| Formula | Space group | System | Functional | Remark | Result | expt. |
|---|---|---|---|---|---|---|
| CsCuSe | Cmcm | - | DFT (r2SCAN) | - | mean electron mass 0.38 electron masses | - |
| HMgRaSb | P3m1 | - | DFT (r2SCAN) | - | mean electron mass 0.29 electron masses | - |
| Co2B | I4/mcm | - | DFT-PBEsol | - | net moment 0.60 μB per atom | saturation moment per atom = 0.507 μB (Al2Cu type, bulk magnetic measurements) |
| indium aluminum phosphide In$_2$AlP$_3$ | Imm2 | - | TASK | - | calculated band gap 2.53 eV | - |
| AuCdCuGeS$_3$Te | P1 | - | MACE-MPA-0 (machine-learned potential) | - | volume 24.0 Å³ per atom | - |
| BaYZn$_4$ intermetallic | Immm | in the CaYZn$_4$ lattice | DFT-PBEsol | - | density of states within about 0.2 eV of the Fermi level 0.816 states/eV per atom | - |
| Ga$_7$InS$_2$Se$_6$ | P3m1 | +2% [11-20] uniaxial strain | r2SCAN+D3(BJ) | without LO-TO splitting | top optical phonon 324 cm⁻¹ | - |
| Ga2AlPAs2 | Cm | - | hybrid DFT (HSE06) | doubtful: it includes the strain energy of another functional's geometry | energy of formation -0.53 eV per atom | - |
| layered perovskite F$_4$MgRb$_2$ | - | - | hybrid DFT (HSE06) | - | calculated band gap 8.47 eV | - |
| Mg2LaPd2 | I4/mmm | - | DFT-PBEsol | - | energy of formation -0.61 eV per atom | - |
| 3C-SiC | F-43m | +1% biaxial strain in the (111) plane | DFT (r2SCAN) | - | energy relative to the unstrained cell 3.835 meV/atom; mean in-plane stress, positive in tension 5.938 GPa | - |
| Cl$_3$Mg$_3$P | Pm-3m | - | DFT (LDA) | - | volume 19.3 Å³ per atom | - |
| palladium nickel indium antimonide PdNi$_2$InSb | P3m1 | - | hybrid DFT (HSE06) | - | energy of formation -0.35 eV per atom | - |
| GeO$_4$Zr | Cmmm | - | DFT-PBEsol | - | volume 11.1 Å³ per atom | GeO4Zr (I41/a): volume = 10.41 Å³/atom (diffraction) |
| SbGaO3 | Pcca | - | mBJ | - | calculated band gap 2.65 eV | - |
| titanium rhodium boride Ti$_2$Rh$_6$B | Fm-3m | - | vdW-DF3-opt1 | - | volume 13.3 Å³ per atom | - |
| Ta2Pb | Cmcm | - | MACE-MPA-0 (machine-learned potential) | - | shear modulus (Hill average) 64.10 GPa; Young's modulus (Hill average) 172.4 GPa; Poisson's ratio (Hill average) 0.345; longitudinal speed of sound in a polycrystal 4.125 km/s; transverse speed of sound in a polycrystal 2.006 km/s; elastic Debye temperature 248.2 K | - |
| BrClH$_2$K$_4$ | P2/m | - | DFT (r2SCAN) | - | mean electron mass 0.49 electron masses | - |
| Ba$_4$BiOP | I4mm | - | SevenNet-l3i5+D3(BJ) (machine-learned potential) | - | volume 34.9 Å³ per atom | - |
| AsBaO$_6$Rh | P312 | - | PBEsol+DMFT | - | largest lasting moment of a d shell in the paramagnet 1.281 μB; largest instantaneous moment of a d shell 1.810 μB | - |
| Nb$_2$Au$_3$ intermetallic | Immm | - | hybrid DFT (HSE06) | - | density of states within about 0.2 eV of the Fermi level 0.536 states/eV per atom | - |
| HfRhPtZn intermetallic | I-4m2 | - | hybrid DFT (HSE06) | - | calculated band gap 0.00 eV | - |
| MoAgZn2 | P4/mmm | - | DFT-PBEsol | - | bulk modulus 152 GPa | - |
| Ge$_4$SiSn$_7$ | P3m1 | - | DFT (r2SCAN) | - | energy of formation 0.10 eV per atom | - |
| Cu$_2$S$_4$SiSr | I-42m | +3.6% (001) biaxial strain, out-of-plane dimension fixed | DFT-PBEsol | - | lowest optical phonon at the zone centre (negative if imaginary) 31.93 cm⁻¹ | - |
| Cu2ZnSnSe3Te | Cm | - | TM | - | calculated band gap 0.00 eV | - |
| iridium platinum nickel germanide IrPtNi$_2$Ge$_2$ | P4mm | - | PET-OMat-S (machine-learned potential) | - | energy of formation -0.28 eV per atom | - |
| akimotoite (MgO$_3$Si) | R-3 | shear strain of +6.75% between the [11-20] and [0001] directions | optB86b-vdW | - | calculated band gap 6.25 eV | unstrained MgO3Si (enstatite, Pbca): band gap = 8.8 eV (300 K, normal-incidence specular reflectance) |
| lanthanum rhodium platinum boride LaRh$_2$PtB | P4/mmm | - | DFT-PBEsol | - | volume 15.5 Å³ per atom | - |
| Cd$_2$PbSeSnTe$_3$ | Pm | - | hybrid DFT (HSE06) | - | volume 34.4 Å³ per atom | - |
| calcium strontium iodide Ca$_2$SrI$_6$ | P-62m | - | WC | doubtful: the cell is unstable against strain in DFT | elastic constant C11 15.69 GPa; elastic constant C12 56.06 GPa; elastic constant C13 23.10 GPa; elastic constant C33 33.43 GPa; elastic constant C44 16.01 GPa | - |
| yttrium titanium carbide YTiC | P4/nmm | - | DFT-PBEsol | - | calculated band gap 0.00 eV | - |